DFT results

Calculations on Na2Ga2Se3Te (space group C2) (on the lattice of Ag2Ga2Se3Te) with r2SCAN (remark: without LO-TO splitting) yield a highest phonon wavenumber at q = 0 (without LO–TO splitting) of 261 cm^-1. Calculations on Ag2CdGeSe3Te (space group No. 8) with vdW-DF2 (remark: without LO-TO splitting) yield a highest phonon wavenumber at q = 0 (without LO–TO splitting) of 214 cm^-1. With PBEsol, we obtain for CaGe (space group No. 63) (-1.5% biaxial strain in the (001) plane) (remark: without LO-TO splitting) a highest phonon wavenumber at q = 0 (without LO–TO splitting) of 231 cm^-1. Calculations on CoRu3Ni4 (space group No. 123) (on the lattice of CoPt3Ni4) with r2SCAN (remark: doubtful; without LO-TO splitting) yield a highest phonon wavenumber at q = 0 (without LO–TO splitting) of 239 cm^-1. Calculations on Be2F3I (space group Cm) with rVV10 (remark: without LO-TO splitting) yield a highest phonon wavenumber at q = 0 (without LO–TO splitting) of 989 cm^-1. With r2SCAN, we obtain for Li2CaSiSe4 (space group I-4) (remark: without LO-TO splitting) a highest phonon wavenumber at q = 0 (without LO–TO splitting) of 411 cm^-1. Calculations on 1T-PtS2 (space group P-3m1) with rVV10 (remark: without LO-TO splitting) yield a highest phonon wavenumber at q = 0 (without LO–TO splitting) of 319 cm^-1. Measurements on PtS2 (P-3m1) find a highest zone-centre phonon of 343 cm⁻¹ (film, Raman). Calculations on Ti2NbAu (space group Fm-3m) with SevenNet-0 (machine-learned potential) (remark: without LO-TO splitting) yield a highest phonon wavenumber at q = 0 (without LO–TO splitting) of 134 cm^-1. With PBEsol, we obtain for ScTi5 (space group No. 189) (on the lattice of ScZr5) (remark: without LO-TO splitting) a highest phonon wavenumber at q = 0 (without LO–TO splitting) of 190 cm^-1. Calculations on Al2S2IBr (space group No. 8) (+3.6% shear strain between [010] and [100]) with HSE06+D3 (remark: without LO-TO splitting) yield a highest phonon wavenumber at q = 0 (without LO–TO splitting) of 500 cm^-1. With r2SCAN, we obtain for zinc-blende SrO (remark: without LO-TO splitting) a highest phonon wavenumber at q = 0 (without LO–TO splitting) of 325 cm^-1. Experiment gives SrO (Fm-3m) a highest zone-centre phonon of 224.2 cm⁻¹ (TO mode). With r2SCAN, we obtain for Ga3AlN2As2 (space group No. 8) (remark: without LO-TO splitting) a highest phonon wavenumber at q = 0 (without LO–TO splitting) of 563 cm^-1. With MACE-MPA-0 (machine-learned potential), we obtain for CuAuSn (space group No. 139) (+1.5% uniaxial strain along [110]) (remark: without LO-TO splitting) a highest phonon wavenumber at q = 0 (without LO–TO splitting) of 160 cm^-1. Calculations on Ta3Tl (space group No. 123) with PBEsol (remark: without LO-TO splitting) yield a highest phonon wavenumber at q = 0 (without LO–TO splitting) of 183 cm^-1. With PBEsol, we obtain for SrCuH3 (space group No. 36) (at 10 GPa) (remark: without LO-TO splitting) a highest phonon wavenumber at q = 0 (without LO–TO splitting) of 1656 cm^-1. Calculations on HfZrO4 (space group No. 31) (-3% uniaxial strain along [100]) with r2SCAN (remark: without LO-TO splitting) yield a highest phonon wavenumber at q = 0 (without LO–TO splitting) of 707 cm^-1. Calculations on Sn2GeSi (space group No. 115) with PBEsol (remark: without LO-TO splitting) yield a highest phonon wavenumber at q = 0 (without LO–TO splitting) of 329 cm^-1. Calculations on Ca2Rh3Ni2B4 (space group No. 69) with PBEsol (remark: without LO-TO splitting) yield a highest phonon wavenumber at q = 0 (without LO–TO splitting) of 700 cm^-1. Calculations on Mn2FeGa (space group P4/mmm) with MACE-MPA-0 (machine-learned potential) (remark: without LO-TO splitting) yield a highest phonon wavenumber at q = 0 (without LO–TO splitting) of 233 cm^-1. Calculations on Sc4Ir2Pt (space group No. 166) with MACE-MPA-0 (machine-learned potential) (remark: without LO-TO splitting) yield a highest phonon wavenumber at q = 0 (without LO–TO splitting) of 237 cm^-1. With PET-OMat-S (machine-learned potential), we obtain for SrTaN2 (space group No. 166) (on the lattice of CaTaN2) (remark: without LO-TO splitting) a highest phonon wavenumber at q = 0 (without LO–TO splitting) of 636 cm^-1. Calculations on HfTi2Zn (space group No. 123) with PBEsol (remark: without LO-TO splitting) yield a highest phonon wavenumber at q = 0 (without LO–TO splitting) of 244 cm^-1. Calculations on ScGa4AlSb6 (space group No. 156) with PBEsol (remark: without LO-TO splitting) yield a highest phonon wavenumber at q = 0 (without LO–TO splitting) of 314 cm^-1. Calculations on KBaAs (space group No. 216) with PET-OMat-S+D3(BJ) (machine-learned potential) (remark: without LO-TO splitting) yield a highest phonon wavenumber at q = 0 (without LO–TO splitting) of 130 cm^-1. With PET-OMAD-S (machine-learned potential), we obtain for Ca3STe2 (space group No. 164) (remark: without LO-TO splitting) a highest phonon wavenumber at q = 0 (without LO–TO splitting) of 253 cm^-1. Calculations on HfVCS (space group No. 187) with PET-MAD-S 1.6 (machine-learned potential) (remark: without LO-TO splitting) yield a highest phonon wavenumber at q = 0 (without LO–TO splitting) of 604 cm^-1. Calculations on GaInPSb (space group I212121) with LDA (remark: without LO-TO splitting) yield a highest phonon wavenumber at q = 0 (without LO–TO splitting) of 326 cm^-1. Calculations on ZnS (space group No. 186) with r2SCAN (remark: without LO-TO splitting) yield a highest phonon wavenumber at q = 0 (without LO–TO splitting) of 342 cm^-1. In experiments on ZnS (F-43m), the highest zone-centre phonon is 276.9 cm⁻¹ (inelastic neutron scattering at room temperature). Calculations on Nb6RhGa (space group Pm-3) with PBEsol (remark: without LO-TO splitting) yield a highest phonon wavenumber at q = 0 (without LO–TO splitting) of 244 cm^-1. Calculations on NaICl2 (space group No. 194) with MACE-MPA-0 (machine-learned potential) (remark: without LO-TO splitting) yield a highest phonon wavenumber at q = 0 (without LO–TO splitting) of 327 cm^-1. With PBEsol, we obtain for InSbTe2 (space group No. 123) (remark: without LO-TO splitting) a highest phonon wavenumber at q = 0 (without LO–TO splitting) of 117 cm^-1. Calculations on Hf2TiS2Se4 (space group P3m1) (-4.5% biaxial strain in the (0001) plane) with rVV10 (remark: without LO-TO splitting) yield a highest phonon wavenumber at q = 0 (without LO–TO splitting) of 335 cm^-1.